- SrRuTeO6 (P312), -1.6% uniaxial strain along [0001]: HSEsol theoretical band gap 1.78 eV
- Al2RuTi (F-43m), -1.2% biaxial strain in the (001) plane: PBE0 theoretical band gap 1.55 eV
- TaTiMg2N4 (P2/m): PBEsol+DMFT theoretical band gap 0.00 eV
- RbLi2PS4 (I-42m): hybrid DFT (HSE06) theoretical band gap 3.61 eV
- Pt3Mn (Pm-3m), on the lattice of MnFe3: hybrid DFT (HSE06) theoretical band gap 0.00 eV
- Al3Mo4 (I4/mmm): HSE12s theoretical band gap 0.00 eV
- ZnCd3Se4 (R3m), at 4 GPa: hybrid DFT (HSE06) theoretical band gap 1.71 eV
- CuBS2 (I-42d), +2.25% biaxial strain in the (100) plane, other dimensions held: DFT (r2SCAN) theoretical band gap 2.07 eV; vs observed: unstrained CuBS2 (I-42d): band gap = 3.61 eV (powder, UV-Vis diffuse reflectance)
- Ni2Cu4Ti2B (I4/mmm): HISS theoretical band gap 0.00 eV
- GaNaS2 (I-42d): hybrid DFT (HSE06) theoretical band gap 3.83 eV
- Pt3Mg2Ca (P4/mmm): hybrid DFT (HSE06) theoretical band gap 0.00 eV
- AlCuCoHf (Pmm2): HSE12 theoretical band gap 0.00 eV